DFT results

| crystal | symmetry | case | method | result | experiment |
|---|---|---|---|---|---|
| LiCaCrF6 | P-31c | - | r²SCAN+DMFT at 600 K | relative spectral weight of the magnetic ions at the poorer edge of that gap 88 % | - |
| monoclinic BiHgAs(010) surface | C2/m | - | r²SCAN+rVV10 | workfunction 4.07 eV | - |
| tetragonal AlAg$_2$BS$_4$(101) surface | I-4 | - | r2SCAN | surface energy σ 0.37 J/m² | - |
| wolframite-type MoMnO$_4$ | - | - | DFT (HSE06) | bandgap of the HSE06 calculation used as input to G0W0 2.52 eV | - |
| monoclinic AlFe$_3$Mn$_2$ | P2/m | - | PBEsol | enthalpy of formation -0.04 eV atom⁻¹ | - |
| monoclinic V$_2$O$_5$ | C2/m | - | r2SCAN | high-frequency dielectric constant 5.29 | V2O5 (Pmmn): electronic permittivity = 4 |
| rhombohedral IrMg$_3$O$_6$ | R3 | u: 5.3, double counting: following, bands: pbesol, kelvin: 600 | PBEsol+DMFT at 600 K with U = 5.3 eV and no U on the anions | relative DMFT spectral weight of the magnetic ions at the poorer gap edge (taken as 0 for no gap or a gap set by a wide band) 0.00 % | - |
| γ-LiBO$_2$ | - | - | diffusion Monte Carlo on cohesion (with LDA's fixed nodes, against r²SCAN) | change in cohesive energy on going from DFT to diffusion QMC 0.04 eV atom⁻¹ | - |
| monoclinic YCl$_3$ | C2/m | - | r²SCAN+rVV10 | cell volume per atom 30.0 A^3/atom | volume = 31.05 Å³/atom (diffraction) |
| FeAlF5 | Immm | - | r²SCAN+U | theoretical density 3.57 g/cm^3; E$_{compound}$ − E$_{competing}$ phases 16 meV/atom | - |
| orthorhombic NiW$_3$B$_3$(130) surface | Cmcm | no spin | r2SCAN | surface energy σ 3.04 J/m² | - |
| Ra3La(CN2)2F5 | Cm | - | HSE06 | calculated direct band gap 5.27 eV; theoretical density 6.21 g/cm^3; E$_{compound}$ − E$_{competing}$ phases 7 meV/atom | - |
| orthorhombic Ba$_3$SiI$_2$ | Fddd | - | r2SCAN | enthalpy of formation -1.35 eV atom⁻¹ | - |
| orthorhombic GaNiTm(101) surface | Pnma | no spin | r2SCAN | workfunction 3.19 eV | - |
| Ga4As3P | P-43m | - | r²SCAN+rVV10 | shear modulus G 50 GPa; Young's modulus 124 GPa | - |
| cubic Al$_2$NiTi$_3$C | Fd-3m | - | r2SCAN | shear modulus G 116 GPa; Young's modulus 283 GPa | - |